Benchmark for NaNbF6 (Fm-3m)

Lattice constant a. Experiment gives 8.28 Å (cubic, NaSbF6 type, X-ray diffraction) and 8.26 Å (powder X-ray diffraction). Calculations give 8.395 Å with HSE.

Bulk modulus. Measurements give 14.6 GPa (high-pressure powder diffraction). Calculations give 23 GPa with HSE and 26 GPa with r²SCAN.